crystal & space group & system & experiment & theory & remark & result \\
\hline
TiMoN$_2$ & P$\bar{6}$ & - & - & PBEsol & doubtful & mean density of states in a window of roughly ±0.4 eV centred on E$_F$ 0.229 states/eV per atom \\
ZrTiNbN3 & Imm2 & - & - & r2SCAN & - & lattice constant a 3.117 Å; unit-cell edge length b 4.412 Å; unit cell dimension c 9.423 Å \\
ordered ZrCoP$_{0.5}$Sb$_{0.5}$ (11$\bar{2}$0) & R3m & 8.3 Å thin film & - & PBEsol & - & computed band-gap energy 0.00 eV \\
FeSi-type AlPt & - & neutral vacant Al site (Va$_{Al}$), calculated in a cell of 32 atoms & - & r2SCAN & doubtful & mean density of states in a window of roughly ±0.4 eV centred on E$_F$ 0.316 states/eV per atom \\
Ta$_3$Ga$_2$ & P4/mbm & substitutional Si on the Ga site (Si$_{Ga}$), 25% Si-doped & - & PBE & - & lattice constant a 6.856 Å; unit cell dimension c 3.516 Å; mean distance between the dopant and its 9 nearest neighbours 2.627 Å; volumetric strain based on volume per atom -1.372 % \\
ordered GaAs$_{0.75}$Sb$_{0.25}$ (010) & Cm & 4.1 Å thin film & - & SevenNet-l3i5 (machine-learned potential) & - & surface energy 0.39 J/m^2 \\
Pb5SeTe4 & C2/m & (100) surface, 13.2 Å film & - & PBE & - & CBM depth below vacuum 3.90 eV \\
MgHg$_3$Zn$_2$O$_6$ & P3m1 & substitutional Mn on the Zn site (Mn$_{Zn}$) (site 2 of 2), substitution level 1/6 & - & LDA & doubtful: the moment doesn't fit the electron count, so bands are partly filled on this k-mesh & net spin magnetization integrated over the cell 4 Bohr magnetons; largest local magnetic moment (spin contribution) 3.658 Bohr magnetons \\
GaAlNP & P3m1 & neutral vacant N site (Va$_{N}$) (next to 4 Al), -1% biaxial epitaxial strain on (0001) (ordered-phase indexing), 32-atom simulation cell & - & LDA & doubtful & net spin magnetization integrated over the cell 0.330 Bohr magnetons; largest local magnetic moment (spin contribution) 0.016 Bohr magnetons \\
V2WC3 & P-62c & - & - & PET-MAD-S 1.6 (machine-learned potential) & - & V/N 9.6 Å³ per atom \\
CdZnGeS$_4$ & Imma & - & - & RPBE+D3 & - & E$_{form}$ -0.45 eV per atom \\
Li4NF & I41/a & neutral F interstitial, 24-atom cell & - & PBEsol & - & maximum host-atom displacement 0.701 Å \\
HfSnZrTiS$_8$ & P2/m & - & - & PBE & doubtful: it includes the strain energy of another functional's geometry & E$_{form}$ -1.19 eV per atom \\
hcp lutetium & - & - & volume = 29.69 Å³/atom (diffraction) & SevenNet-l3i5 (machine-learned potential) & - & V/N 29.5 Å³ per atom \\
wurtzite indium(III) nitride (10$\bar{1}$0) & P6$_3$mc & 9.2 Å thin film & - & PBEsol & - & ionisation energy 5.16 eV \\
c-silicon (311) & - & 9.8 Å layer with hydrogen surface passivation & bulk Si (Fd-3m): smallest direct gap = 3.4 eV (300 K) & HSE06@PBE & - & computed E$_g$ (direct) 2.183 eV \\